Simulation summary

## Ga3 Np1 (Pm-3m, #221)
PBEsol+SOC results
magnetic moment: 0.00 Bohr magnetons per atom

## Mn2S3 (R-3c), at 4.5 GPa
PBEsol+DMFT results
largest lasting magnetic moment of any d shell in the paramagnetic regime: 1.703 Bohr magnetons
maximum equal-time d-shell moment: 2.433 Bohr magnetons
ratio of the quasiparticle effective mass to the band mass: 3.579

## Al4 Co1 Pt1 Rh2 (R-3m, #166)
hybrid DFT (HSE06) results
formation energy from the elements: -1.13 eV/atom

## tribarium tungstate (Fm-3m, #225), P = 10 GPa
hybrid DFT (HSE06) results
cell volume per atom: 16.0 Å3/atom

## Ga1 Pd2 (I4/mcm, #140)
mBEEF results
cell volume per atom: 14.8 Å3/atom
measured: Ga1 Pd2 (Pnma): volume = 14.43 Å³/atom (295 K, diffraction)

## B4BiAsSb2 (Amm2), +1.6% biaxial strain in the (001) plane
DFT-PBEsol results
optical transition energy (median): 4.389 eV
strain energy: 5.465 meV/atom
⟨σ_∥⟩ (tension positive): 3.252 GPa

## SiGe (Pnnm), on the lattice of SiSn
GFN1-xTB (tight binding) results
bulk elastic modulus: 55 GPa

## Cu2 P2 U1 (P-3m1, #164), +0.75% isotropic strain within the (10-10) plane
hybrid DFT (HSE06) results
magnetic moment: 0.40 Bohr magnetons per atom

## Ga3 Pd1 Y4 (Imm2, #44)
HISS results
calculated band gap: 0.00 eV

## B1 C2 Sc2 (I4/mmm, #139), +1.5% isotropic strain within the (001) plane
DFT (LDA) results
near-Fermi-level density of states (DOS, window half-width ≈ 0.2 eV): 0.373 states/eV per atom
strain energy: 6.209 meV/atom
⟨σ_∥⟩ (tension positive): 5.655 GPa

## As1 In4 N2 P1 (Pmm2, #25), P = 4.5 GPa
hybrid DFT (HSE06) results
calculated band gap: 0.00 eV

## Fe2 Hf1 (Fd-3m, #227), noncollinear tetrahedral spin configuration
DFT-PBEsol results
nearest-neighbor distance averaged over all atoms: 2.570 Å

## Au1 Bi2 La1 Zn1 (P3m1, #156)
DFT-PBEsol results
cell volume per atom: 28.8 Å3/atom

## zirconium monotelluride (P-6m2, #187)
WC results
remark: doubtful
Fermi velocity averaged over the Fermi surface: 2.648 10⁵ m/s

## B2 Co3 Sc1 (P6/mmm, #191), shear strain of +1.5% between the [11-20] and [0001] directions
PET-OMat-S (machine-learned potential) results
strain energy: 1.088 meV/atom
shear stress σ_s: 2.244 GPa

## Cu3 S1 Se3 V1 (R3m, #160)
PET-OMat-S+D3(BJ) (machine-learned potential) results
remark: without LO-TO splitting
maximum zone-center phonon frequency (no LO-TO splitting): 413 cm⁻¹